First-principles data

With r²SCAN+rVV10, we obtain for Zn(NH2)F in No. 19 a formation energy of -1.1 eV per atom.
With r2SCAN, we obtain for Ti6NbV7S26 in P-3 a formation energy of -1.3 eV per atom.
With PBEsol, we obtain for BiNiPd2Te3 in No. 156 a formation energy of -0.3 eV per atom.
Calculations on Sc6CO6 in R-3m with r2SCAN yield a formation energy of -3.0 eV per atom.
Calculations on Pb12O17 in P2/m with PBEsol yield a formation energy of -1.0 eV per atom.
With r2SCAN, we obtain for Ba2Rh2Cu4P5 in No. 139 a formation energy of -0.7 eV per atom.
Calculations on K4RuSb3F24 in No. 47 with PBE0 yield a formation energy of -2.6 eV per atom.
With r2SCAN, we obtain for Ba32Y15AgO48F16 in No. 8 a formation energy of -3.4 eV per atom.
With r²SCANh, we obtain for Rb4La4Ta7TcO28 in No. 8 a formation energy of -3.1 eV per atom.
Calculations on KInGe4Se9S in C2 with r²SCAN+rVV10 yield a formation energy of -0.5 eV per atom.
Calculations on 2H-barium cobaltite in No. 194 with r²SCAN+U yield a formation energy of -2.0 eV per atom.
With r2SCAN, we obtain for Ce6NbO12 in R-3 a formation energy of -3.6 eV per atom.
Calculations on Sr12Ca4BiAs3Te10 in No. 6 with r²SCAN+rVV10 yield a formation energy of -1.8 eV per atom.
With r2SCAN, we obtain for Mg2TlSn2As5 in C2 a formation energy of -0.3 eV per atom.
Calculations on AgBi8Sc7(BO3)16 in No. 2 with r²SCANh yield a formation energy of -2.5 eV per atom.
With r²SCAN+U, we obtain for Cu2AuV3O12 in No. 15 a formation energy of -1.5 eV per atom.
With r2SCAN, we obtain for ThMnB2 in Pnma a formation energy of -0.3 eV per atom.
Calculations on dimolybdenum nitride in No. 129 with revTPSS yield a formation energy of -0.3 eV per atom. In experiments on Mo2N (I41/amd), the formation enthalpy is -69.61 kJ/mol (powder, 298 K, combustion calorimetry).
With r2SCAN, we obtain for Ga2TaSbO8 in Pc a formation energy of -2.2 eV per atom.
Calculations on indium tantalate in No. 109 with r²SCANh yield a formation energy of -2.6 eV per atom.
Calculations on Th2Pd6Ge in No. 225 with r2SCAN yield a formation energy of -0.7 eV per atom.
With HSEsol, we obtain for Ga15TcON15 in No. 8 a formation energy of -0.6 eV per atom.
Calculations on Ti8Ir4PtAu3Zn2 in Amm2 with r2SCAN yield a formation energy of -0.6 eV per atom.
Calculations on Sc5ZrN4 in No. 10 with r²SCAN+rVV10 yield a formation energy of -1.8 eV per atom.
With r²SCANh, we obtain for Ag12PbHg6Ge5S24 in No. 1 a formation energy of -0.3 eV per atom.
Calculations on TaGeAs in No. 12 with r2SCAN yield a formation energy of -0.3 eV per atom.
With r2SCAN, we obtain for LuNiGa4 in No. 63 a formation energy of -0.5 eV per atom.
With r²SCAN+U, we obtain for Lu2Ni2O7 in Fd-3m a formation energy of -2.2 eV per atom.
With r²SCAN+rVV10, we obtain for CrV2Te3 in No. 193 a formation energy of -0.5 eV per atom.
With PBEsol, we obtain for ScZr2Pd2 in No. 139 a formation energy of -0.6 eV per atom.
Calculations on MoInB in No. 63 with r²SCAN+rVV10 yield a formation energy of -0.2 eV per atom.
Calculations on Na3Ca2Th3F18 in I-43m with r²SCAN+rVV10 yield a formation energy of -4.0 eV per atom.